1. monoclinic AsCl$_2$PSn$_2$ (Pm), 2D form, 2-layer stack: PET-OMat-S+D3(BJ) (machine-learned potential) cleavage energy E$_{cl}$ 0.3 J m-2
2. Ti6GaAl5 (C2/m), neutral Al vacancy (site 1 of 3), 36-atom cell: r2SCAN DOS within ~0.4 eV of E$_F$ 0.795 states/eV per atom
3. Cu2InGaO4 (P-3m1): PBE VRH shear modulus G 41.74 GPa, VRH Young's modulus 113.1 GPa, elastic stiffness coefficient c$_{11}$ 170.6 GPa, elastic stiffness coefficient c$_{12}$ 78.71 GPa, elastic stiffness coefficient c$_{13}$ 95.55 GPa, elastic stiffness coefficient c$_{33}$ 368.8 GPa
4. rhombohedral CdMnSeTe (R3m): PBEsol (remark: not the ground state; without LO-TO splitting) highest Γ-point phonon frequency 190 cm-1
5. Mo$_3$S$_5$Se, 2D form: HSE06 (remark: doubtful) VBM depth below vacuum 6.4 eV
6. monoclinic ordered Si$_{0.5}$Ge$_{0.5}$PBr (C2): rev-vdW-DF2 average volume per atom 28 Å³ per atom
7. orthorhombic ordered Ta$_{0.5}$Nb$_{0.5}$P (Imm2), (010) surface plane, t$_{film}$ = 6.6 Å: HSE06 (remark: doubtful: the k-mesh, or the interpolation on it, may be too coarse) E$_{vac}$ − E$_F$ 4.9 eV
8. monoclinic MoNiRu (C2/m), (001) surface plane, t$_{film}$ = 12.0 Å: MACE-MPA-0 (machine-learned potential) E$_{surf}$ 2.9 J m-2
9. tetragonal PbPd$_6$Zn (P4/mmm), neutral missing palladium atom (VPd) (site 2 of 2), relative to the pure elements, supercell of 32 atoms: r2SCAN defect formation energy 1.0 eV
10. trigonal GeSSe (P3m1), 2D form, 2-layer stack: PBE+D3(BJ) cleavage energy E$_{cl}$ 0.4 J m-2
11. ordered In$_{0.5}$Ga$_{0.5}$S, 2D form: PBEsol VBM depth below vacuum 6.4 eV
12. monoclinic CHf$_5$N$_2$P$_2$ (Cm): PBE E$_{form}$ -1.2 eV/atom
13. trigonal GaSSeTl (P3m1), 2D form, 1 ML: LDA (remark: doubtful) VBM depth below vacuum 5.0 eV
14. monoclinic ordered SnS$_{1.5}$Se$_{0.5}$ (Pm): HSE06@PBE computed direct band gap 1.787 eV
15. Ti6CN5 (P2/m), neutral Ti vacancy (site 3 of 4), 24-atom cell, from the pure elements: MACE-MPA-0 (machine-learned potential) defect formation energy 4.7 eV
16. monoclinic Lu$_2$O$_3$S$_3$Y$_2$ (Pm): PBEsol average volume per atom 18 Å³ per atom
17. orthorhombic HgS$_2$SeZn$_2$ (Imm2), (100) surface plane, t$_{film}$ = 7.9 Å: HSE06@PBE VBM depth below vacuum 6.4 eV
18. TaGe2 (P6222), (0001) surface, 13.5 Å film: r2SCAN DOS within ~0.2 eV of E$_F$ 0.562 states/eV per atom
19. tetrataenite (FeNi), (110) surface plane, t$_{film}$ = 3.5 Å: PBEsol E$_{surf}$ 2.7 J m-2
20. cubic ordered GaSb$_{0.25}$P$_{0.75}$ (P$\bar{4}$3m): WC average volume per atom 22 Å³ per atom
21. tetragonal PbSnTe$_2$ (P4/mmm), antimony-on-tellurium substitution (SbTe) (next to 2 Pb and 4 Sn), on 1 of 16 sublattice sites: PET-MAD-S 1.6 (machine-learned potential) energy of substitution 0.8 eV
22. hexagonal Ru$_3$Si$_2$VZr$_3$ (P$\bar{6}$2m): vdW-DF-C09 (remark: doubtful: it includes the strain energy of another functional's geometry) E$_{mix}$ (ref. ZrRuSi and ZrRuV, both P$\bar{6}$2m) -39.13 meV/atom
23. Ge3Si (P63mc): WC computed highest occupied to lowest unoccupied eigenvalue gap 0.160 eV
24. hexagonal Al$_2$P$_3$Sc (P$\bar{6}$m2): PBE E$_{form}$ -0.7 eV/atom
25. cubic KNaTe (F$\bar{4}$3m): PET-MAD-S 1.6+D3(BJ) (machine-learned potential) average volume per atom 38 Å³ per atom; vs measured: KNaTe (Pnma): volume 33.78 Å³/atom (diffraction)
26. zinc-blende ZnS (F-43m), Ga substituting for Zn, 1 in 16: r2SCAN computed width of the largest electronic gap close to E$_F$ 2.122 eV, computed highest occupied to lowest unoccupied eigenvalue gap 0.000 eV; vs measured: undoped ZnS (cubic, F-43m): band gap 3.8 eV (single crystal)
27. monoclinic AlAs$_2$B (C2/m), (110) surface plane, t$_{film}$ = 3.5 Å: PBE E$_{surf}$ 0.7 J m-2
28. In2GaP3 (P3m1), neutral P interstitial, 24-atom cell: LDA (remark: doubtful) total magnetization of the cell 0.120 μ_B, maximum site-projected spin moment 0.044 μ_B
29. Ta3NbW4 (Pmmm): PET-OMat-S (machine-learned potential) average volume per atom 17 Å³ per atom
30. tetragonal LaNO$_4$ (I4$_1$/amd), (110) surface plane, t$_{film}$ = 10.0 Å: PBE0@PBE VBM depth below vacuum 7.9 eV
31. cubic BaZrO3 (Pm-3m): PBEsol lattice constant a 4.181 angstrom, density 6.285 g/cm3, average nearest-neighbor distance 2.263 angstrom, average distance between Zr and its 6 nearest neighbours 2.090 angstrom; vs measured: a = 4.192 Å (cubic perovskite, powder, 300 K, X-ray diffraction), density 6.26 g/cm³ (cubic, theoretical density)
32. monoclinic ordered Sn$_{0.25}$Ge$_{0.5}$Si$_{0.25}$O$_2$ (Pm): MACE-MPA-0 (machine-learned potential) average volume per atom 10 Å³ per atom